Calculated properties

hybrid DFT (HSE06) gives ordered Mg0.5Zn0.5S0.5Se0.5 in Pm (+0.8% biaxial strain in the (001) plane) a theoretical lowest direct bandgap of 3.156 eV.
DD-PBE0 predicts that C6H8N2O2 in P21/c (at 6 GPa) has a theoretical lowest direct bandgap of 3.983 eV.
hybrid DFT (HSE06) gives ordered BaMg0.5Hg0.5O2 in P2/m a theoretical lowest direct bandgap of 3.283 eV.
rSCAN predicts that SrCu2O2 in I41/amd (-2% biaxial strain in the (100) plane) has a theoretical lowest direct bandgap of 2.099 eV. As measured, unstrained SrCu2O2 (I41/amd) has a band gap of 3.3 eV (298 K).
HSE06+D3(BJ) gives C24H16S2 in P21 a theoretical lowest direct bandgap of 2.408 eV.
hybrid DFT (HSE06) gives AgCdAsS4 in I-4 a theoretical lowest direct bandgap of 2.908 eV and a harmonic average of the effective mass of holes over crystal directions of 0.847 mₑ.
r²SCAN+D3(BJ) predicts that fcc argon in Fm-3m (+1.6% biaxial strain in the (111) plane, other dimensions held) has a theoretical lowest direct bandgap of 9.538 eV. As measured, unstrained Ar (Fm-3m) has an optical gap of 12.06 eV (n=1 exciton in vacuum-ultraviolet absorption).
PBEsol+D3 predicts that Mg7Se5Te2 in R3m (+1% uniaxial strain along [11-20]) has a theoretical lowest direct bandgap of 1.572 eV.
HSE06+D3 gives C4H10Se in P1 a theoretical lowest direct bandgap of 4.809 eV and a harmonic average of the effective mass of holes over crystal directions of 3.841 mₑ.
hybrid DFT (HSE06) gives Y4N2STe2 in C2/m (-1.6% uniaxial strain along [001]) a theoretical lowest direct bandgap of 1.771 eV, an energy relative to the unstrained structure of 0.613 meV atom⁻¹ and a uniaxial stress σ (positive in tension) of -0.685 GPa.
TPSSh gives Pb2Hg4SSe5 in P3m1 (remark: doubtful) a theoretical lowest direct bandgap of 0.543 eV and a median of the optical transition energies of 4.009 eV.
DFT (LDA) gives alpha-tin monoxide (+1.2% uniaxial strain along [110]) (remark: doubtful: the gap is so narrow that the bands may be crossed or inverted) a theoretical lowest direct bandgap of 1.902 eV. When unstrained SnO (P4/nmm) is measured, the smallest direct gap is 2.5 eV.
mBJ gives ordered InGa0.5Al0.5O3 in Cm (+0.5% biaxial strain in the (010) plane) a theoretical lowest direct bandgap of 3.829 eV.
DFT-PBEsol gives CaBi2SnO6 in R3 a theoretical lowest direct bandgap of 3.122 eV.
DD-r²SCANH gives platinum disulfide (PtS2) in R-3m (at 4 GPa) a theoretical lowest direct bandgap of 1.797 eV.
hybrid DFT (HSE06) gives Cd5Zn2Se2Te5 in R3m (+1.6% uniaxial strain along [0001]) a theoretical lowest direct bandgap of 0.982 eV.